Computed values

formula	space group	system	measured	method	remark	result
trigonal Sn3Si3C4Ge2	No. 156	-4.5% uniaxial strain along [1-100]	-	rev-vdW-DF2	-	DOS within ~0.4 eV of E_F 0.149 states/eV per atom; energy difference ΔE with respect to the unstrained lattice 16.18 meV/atom; uniaxial normal stress (compression negative) -6.780 GPa
rhombohedral HfSnO4	No. 166	-	-	SevenNet-l3i5 (machine-learned potential)	-	volume per atom 11.2 Å³/atom
hexagonal Gd2Cu9Fe3Sb7	No. 174	-	-	PBE+U	-	unit cell dimension a 10.21 angstrom; unit-cell edge length c 4.210 angstrom
orthorhombic TaNbO5	No. 25	+1% biaxial strain in the (001) plane	-	PBEsol	-	calculated band gap 1.42 eV
CdHfO3	R3c	-	-	PBE	-	volume per atom 12.9 Å³/atom
ScNbSiGe	Pmc21	-	-	PBEsol	-	ρ_calc 5.986 g/cm³; average nearest-neighbor distance 2.567 angstrom; unit cell dimension a 3.766 angstrom; cell length b 5.179 angstrom; unit-cell edge length c 6.786 angstrom; mean Nb-site bond distance (CN = 7) 2.723 angstrom
InGaSe2	R3m	-	-	PET-MAD-S 1.6+D3(BJ) (machine-learned potential)	-	C44 10.45 GPa
HfTi3O8	P2	+2% biaxial strain in the (001) plane	-	r²SCAN	doubtful	energy difference ΔE with respect to the unstrained lattice 8.770 meV/atom
HfZrGeSiO8	I-4	-0.8% uniaxial strain along [001]	-	PBEsol	-	unit cell dimension a 4.797 angstrom; unit-cell edge length c 10.36 angstrom; ρ_calc 6.942 g/cm³; average nearest-neighbor distance 1.786 angstrom; shortest Zr–neighbor distance in the first coordination shell 2.108 angstrom; longest Zr bond length in the first coordination shell 2.281 angstrom
olivine-type CaFeSiO4	-	-	-	PBE+U	-	heat of formation -2.92 eV per atom
rhombohedral elemental antimony	No. 166	+2.4% biaxial strain in the (0001) plane	unstrained Sb (rhombohedral beta-phase (grey arsenic type), R-3m): highest zone-centre phonon = 149.2 cm⁻¹ (Raman spectroscopy)	PET-OMat-S (machine-learned potential)	without LO-TO splitting	ω_max(Γ) 146 1/cm
gallium monotelluride	-	sheet	-	r2SCAN+rVV10	-	EA 3.74 eV
cubic potassium metatantalate	-	-	electronic permittivity = 4.3 (single crystal, infrared reflectivity), refractive index = 2.24 (cubic perovskite, at 633 nm, 298 K)	PBEsol	-	average ε_∞ 5.553; zero-frequency electronic refractive index (directional average) 2.356; Δn (n_e − n_o) 0.000
spinel MgRh2O4	No. 227	-1% biaxial strain in the (111) plane	-	PBEsol	-	m_e* 0.64 m0
trigonal In9Ga3Se6TeS5	No. 157	-	-	PBEsol+D3(BJ)	-	hole effective mass (harmonic mean over directions) 0.188 m0
orthorhombic NiCu2Al	No. 65	-	-	PET-OMat-S (machine-learned potential)	without LO-TO splitting	ω_max(Γ) 316 1/cm
rhombohedral InGaNAs	No. 160	+2% biaxial strain in the (11-20) plane	-	revPBE	-	DOS within ~0.2 eV of E_F 0.302 states/eV per atom; average in-plane normal stress (+ tensile, − compressive) 1.618 GPa
orthorhombic silver tantalate	No. 63	-	-	MACE-MPA-0 (machine-learned potential)	doubtful: it relaxed to a cell whose proportions differ from the given one's by over 8%	B_0 69 GPa
cubic strontium zirconium trioxide	No. 221	at 4.5 GPa	SrZrO3 (perovskite, Pnma): Young's modulus = 169.5 GPa (ceramic, pressureless sintered, nanoindentation)	PBEsol	-	G_H 100.0 GPa; isotropic Young's modulus in the Voigt–Reuss–Hill (VRH) scheme 254.0 GPa; C11 382.8 GPa; C12 84.41 GPa; C44 76.16 GPa
monoclinic Co2ZnO3	No. 12	no spin	-	WC	-	DOS within ~0.4 eV of E_F 1.073 states/eV per atom
LuScSi2O7	C2	-	-	PBE	-	calculated band gap 4.60 eV
PdO2	P42/mnm	at 8 GPa	-	revPBE	-	DOS within ~0.2 eV of E_F 0.765 states/eV per atom
ilmenite-type lithium metatantalate	-	-	-	PBEsol	-	lowest q = 0 optical phonon frequency ν_opt (minus sign if imaginary) 116.0 1/cm
orthorhombic Fe3Ag3Ga2	No. 47	+1.12% shear strain between [010] and [001]	-	PBE	-	DOS within ~0.2 eV of E_F 0.729 states/eV per atom; spin polarization around the Fermi energy -44.51 %; largest atomic spin magnetic moment 2.599 μ_B; energy difference ΔE with respect to the unstrained lattice 0.343 meV/atom; σ_shear 0.668 GPa
α-NiS	P63/mmc	started as P63mc	band gap = 0.15 eV (hexagonal NiAs-type, low-temperature phase, single crystal, optical reflectivity)	PBEsol	-	calculated band gap 0.00 eV
rhombohedral Sc2InAl2N5	No. 160	R3m order with 25% unlike pairs	-	PET-OMat-S (machine-learned potential)	-	volume per atom 10.6 Å³/atom
trigonal TiReS2Te2	No. 156	-	-	PBEsol	doubtful: it includes the strain energy of another functional's geometry	heat of formation -0.51 eV per atom
monoclinic Th2N2BrCl	No. 11	+1.5% biaxial strain in the (001) plane	-	r2SCAN+rVV10	-	calculated band gap 2.86 eV
ZrO2	P42/nmc	-	density = 6.1 g/cm³ (tetragonal, high-temperature form), a = 5.11 Å (tetragonal, face-centred fluorite-type cell)	PBE	-	ρ_calc 5.960 g/cm³; average nearest-neighbor distance 2.072 angstrom; unit cell dimension a 3.611 angstrom; unit-cell edge length c 5.266 angstrom; minimum pair distance r_min around Zr sites 2.072 angstrom
MgZnO2	P3m1	-0.8% biaxial strain in the (0001) plane	-	MACE-MPA-0 (machine-learned potential)	-	energy difference ΔE with respect to the unstrained lattice 0.985 meV/atom; average in-plane normal stress (+ tensile, − compressive) -1.678 GPa
rhombohedral Sm2YCdZn4	No. 166	-2% uniaxial strain along [0001]	-	PBE	-	net magnetic moment μ 1.50 μ_B/atom
orthorhombic sodium metatantalate	No. 62	+2% uniaxial strain along [001], other dimensions held	-	PBE	-	average nearest-neighbor distance 2.100 angstrom; shortest Ta–neighbor distance in the first coordination shell 1.994 angstrom; longest Ta bond length in the first coordination shell 2.009 angstrom